Simulation summary

double perovskite Mn2FeSbO6; r²SCAN; net magnetic moment 0.50 μB/atom; vs measured: Mn2FeSbO6 (ilmenite-type, Fe/Sb disordered, R-3): saturation moment per atom = 0.435 μB (ceramic, 10 K, SQUID magnetometry)
W3P [I-42m]; r2SCAN+DMFT at 600 K with a fixed double counting; magnetic ions' share of the states at the poorer edge of the gap by DMFT, taken as 0 if there is no gap or a wide band sets it 0.00 %